DFT results

We ran DFT (LDA) on tetragonal CdSnO2 (cadmium tin oxide) (P4mm, #99) and found that its theoretical direct band gap is 0.916 eV.

When monoclinic In8P3As5 (Pm, #6) (Pm site ordering, fraction of unlike pairs = 33%) is calculated with DFT (r2SCAN), the theoretical direct band gap is 0.360 eV.

When monoclinic TaVO5 (tantalum vanadium oxide) (P2/m, #10) (under 15 GPa) is calculated with DFT (LDA), the theoretical direct band gap is 1.677 eV.

When In0.75Ga0.25P (P63mc) is measured, the band gap is 1.6 eV (nanostructure, 10 K, photoluminescence assigned to band-to-band emission). When In3GaP4 (Cm) is calculated with HSE06@PBE, the theoretical direct band gap is 1.148 eV.

Measurements on GeSe (Pnma) find a smallest direct gap of 1.21 eV (orthorhombic layered, 300 K, photoreflectance). We ran rev-vdW-DF2 on α-germanium selenide (Pnma, #62) and found that its theoretical direct band gap is 0.905 eV.

We ran PW91 on monoclinic sodium hydroxide ((010) biaxial strain, ε_∥ = +2.25%, ε_⊥ = 0) and found that its theoretical direct band gap is 3.005 eV.

We ran hybrid DFT (HSE06) on trigonal Al4Se3S (P3m1, #156) and found that its theoretical direct band gap is 3.022 eV.

In the lab, TlI (Cmcm) shows a band gap of 2.8 eV. We ran rev-vdW-DF2 on CsCl-type TlI (Pm-3m) and found that its theoretical direct band gap is 1.947 eV.